We ran HSE06+D3(BJ) on C12H14Ru [P212121] (at 4.5 GPa) (remark: doubtful: the cell isn't fully relaxed) and found that its volume is 7.0 A^3/atom. As measured, C12H14Ru (P212121) at ambient pressure has a volume of 8.68 Å³/atom (100 K, diffraction).
We ran BEEF-vdW on Na2TiFCl4 [P4/mmm] and found that its density of states within about 0.2 eV of the Fermi energy is 0.400 states/eV per atom, its spin polarization around the Fermi energy is 100 % and its highest spin magnetic moment among all atomic sites is 0.874 μ_B.
We ran PET-MAD-S 1.6+D3(BJ) (machine-learned potential) on CsK2Cl3 [P-3m1] and found that its isotropic shear modulus μ (Hill approximation) is 9.69 GPa, its Hill-averaged Young's modulus is 24.71 GPa, its second-order elastic constant C11 is 29.84 GPa, its second-order elastic constant C12 is 9.42 GPa, its second-order elastic constant C13 is 14.94 GPa and its second-order elastic constant C33 is 27.27 GPa.
When rhombohedral AuPt [R-3m, #166] is calculated with EAM (force field), the volume is 16.0 A^3/atom.